SOGGA11 gives SbScO3 (R3m) a mean atomic volume of 16.0 Å^3/atom. HSE06 predicts that wurtzite SiGe has a mean atomic volume of 21.4 Å^3/atom. PET-OMat-S (machine-learned potential) gives tetragonal BaSiN2 (I-42d) (+2.4% isotropic strain within the (110) plane) a mean atomic volume of 15.1 Å^3/atom. Measurements on unstrained BaSiN2 (Cmce) find a volume of 15.09 Å³/atom (150 K, diffraction). r2SCAN+SOC predicts that tetragonal CaAuZn2Si (calcium gold zinc silicide) (I4mm) has a mean atomic volume of 18.6 Å^3/atom. rVV10 predicts that trigonal Zr2SSeTe2 (P3m1) has a mean atomic volume of 28.1 Å^3/atom. HSE06+D3(BJ) predicts that monoclinic Sb2SSeTe (P21/m) (+2% isotropic strain within the (010) plane) has a mean atomic volume of 27.7 Å^3/atom. PET-MAD-S 1.6 (machine-learned potential) predicts that tetragonal Na4OBr2 (I4/mmm) has a mean atomic volume of 21.3 Å^3/atom. In the lab, it shows a volume of 21.77 Å³/atom (diffraction). r2SCAN predicts that monoclinic Li2CdSiSe2STe (Cm) has a mean atomic volume of 24.5 Å^3/atom. AM05 predicts that trigonal intermetallic HfV5 (P-3m1) has a mean atomic volume of 14.3 Å^3/atom. PBEsol gives triclinic Cd2SiGePAs3 (P1) a mean atomic volume of 23.6 Å^3/atom. rev-vdW-DF2 predicts that rhombohedral VTiCN (R3m) has a mean atomic volume of 9.2 Å^3/atom. HSE06 gives orthorhombic BiCuO4 (bismuth copper oxide) (Cmmm) (-1% isotropic strain within the (001) plane) a mean atomic volume of 11.3 Å^3/atom. MS-B86bl gives ideal β-cristobalite gallium(III) phosphate a mean atomic volume of 18.9 Å^3/atom. Experimentally, GaPO4 (P3121) has a volume of 12.74 Å³/atom (293 K, diffraction). rev-vdW-DF2 gives monoclinic Sr4As2ClBr (P2/m) (+2% isotropic strain within the (100) plane) a mean atomic volume of 32.7 Å^3/atom. MACE-MPA-0 (machine-learned potential) gives α-diplatinum silicide (+2% [001] uniaxial strain) a mean atomic volume of 15.7 Å^3/atom. Experimentally, unstrained Pt2Si (I4/mmm) has a volume of 15.49 Å³/atom (diffraction). LDA predicts that tetragonal CdSnZn2Te4 (cadmium tin zinc telluride) (I-4) (-0.75% [001] uniaxial strain) has a mean atomic volume of 31.7 Å^3/atom. HISS predicts that tetragonal intermetallic CaAg4Zn2 (I4/mmm) has a mean atomic volume of 18.9 Å^3/atom. HSE03 predicts that La4CuIn (P4/mmm) (remark: doubtful: it relaxed to a cell whose proportions differ from the given one's by over 8%) has a mean atomic volume of 32.4 Å^3/atom. PET-OMat-S (machine-learned potential) predicts that ScIrCoAl (F-43m) has a mean atomic volume of 14.4 Å^3/atom. PET-OMAD-S (machine-learned potential) gives monoclinic Ga2Al2PSb2As (C2) a mean atomic volume of 24.8 Å^3/atom. HSE06 gives trigonal CV2 (P-3m1) a mean atomic volume of 10.5 Å^3/atom. In experiments on CV2 (Pbcn), the volume is 10.99 Å³/atom (diffraction). r2SCAN predicts that Al3NAs2 (I-4m2) (at 16 GPa) has a mean atomic volume of 15.6 Å^3/atom. r2SCAN gives tetragonal intermetallic Au4Cu (I4/mmm) a mean atomic volume of 16.3 Å^3/atom. PBEsol predicts that TlCu3O2 (P2) (at 5 GPa) has a mean atomic volume of 14.3 Å^3/atom.